Calculated properties

Calculations on orthorhombic LaMoN3 in Ama2 (on the lattice of YMoN3) with r2SCAN yield an onset of strong absorption (10 per μm) of 2.361 eV, a reflectance at 589 nm of 29.73 %, a refractive index at 589 nm of 3.390, an extinction coefficient at 589 nm of 0.161, a refractive index at 193 nm of 1.975 and an extinction coefficient at 193 nm of 1.585.
Calculations on CdHg2Zn2S5 in R3m with r2SCAN+D3(BJ) yield a computed band gap of 0.7 eV.
With MACE-MPA-0 (machine-learned potential), we obtain for tetragonal Al2GeO2 in I4/mmm an elastic constant C11 of 124.0 GPa, an elastic constant C12 of 139.2 GPa, an elastic constant C13 of -2.36 GPa, an elastic constant C33 of 92.69 GPa and an elastic constant C44 of -26.68 GPa.
With r2SCAN, we obtain for tetragonal OsTa5 in P4/mmm a density of states within about 0.2 eV of the Fermi level of 0.668 states/eV per atom, a shear modulus (Hill average) of 87.70 GPa, a Young's modulus (Hill average) of 233.9 GPa, an elastic constant C11 of 340.3 GPa, an elastic constant C12 of 201.2 GPa and an elastic constant C13 of 179.7 GPa.
Calculations on ZrSe3 in P21/m (+3% biaxial strain in the (001) plane, other dimensions held) with r2SCAN-L yield an onset of strong absorption (10 per μm) of 1.783 eV, a reflectance at 589 nm of 30.93 %, a refractive index at 589 nm of 3.424, an extinction coefficient at 589 nm of 0.509, a refractive index at 193 nm of 1.063 and an extinction coefficient at 193 nm of 1.845.
With rev-vdW-DF2, we obtain for monoclinic Cd2HfN4Zr in P2/m a mean electron mass of 0.22 m_e.
With rVV10, we obtain for triclinic C5H10N2NiO8 in P-1 a net moment of 0.1 μB/atom.
Calculations on trigonal S2Se2Te2W3 in P3m1 (-3% biaxial strain in the (0001) plane, other dimensions held) with rev-vdW-DF2 (remark: doubtful: the gap is so narrow that the bands may be crossed or inverted) yield a computed band gap of 0.0 eV.
Calculations on monoclinic GeS3Sr2 in C2/c with SOGGA yield an onset of strong absorption (10 per μm) of 2.614 eV, a reflectance at 589 nm of 26.43 %, a refractive index at 589 nm of 3.116, an extinction coefficient at 589 nm of 0.000, a refractive index at 193 nm of 1.700 and an extinction coefficient at 193 nm of 1.525.
With PET-OMAD-S (machine-learned potential), we obtain for hexagonal BMg2N3Zn in P63/mmc an energy of formation of -0.8 eV/atom.
With LDA, we obtain for In2AlAs3 in Imm2 a mean electron mass of 0.03 m_e.
Calculations on monoclinic Ge3NiPdRu2Si in Cm with r2SCAN yield a density of states within about 0.4 eV of the Fermi level of 0.330 states/eV per atom.
With TM, we obtain for orthorhombic Al3NiPt2 in Ibam (remark: doubtful: it includes the strain energy of another functional's geometry) an energy of formation of -0.5 eV/atom.
With WC, we obtain for Ta3WCN2 in Imm2 a density of states within about 0.2 eV of the Fermi level of 0.315 states/eV per atom.
Calculations on rhombohedral HI2Sc in R3m (+3% shear strain between [1-100] and [0001]) with M11-L yield a hole mass (harmonic mean over directions) of 1.155 m_e.
Calculations on Zn2SiO4 in I-42d with r2SCAN yield a volume of 11 Å³/atom. When Zn2SiO4 (R-3) is measured, the volume is 12.52 Å³/atom (diffraction).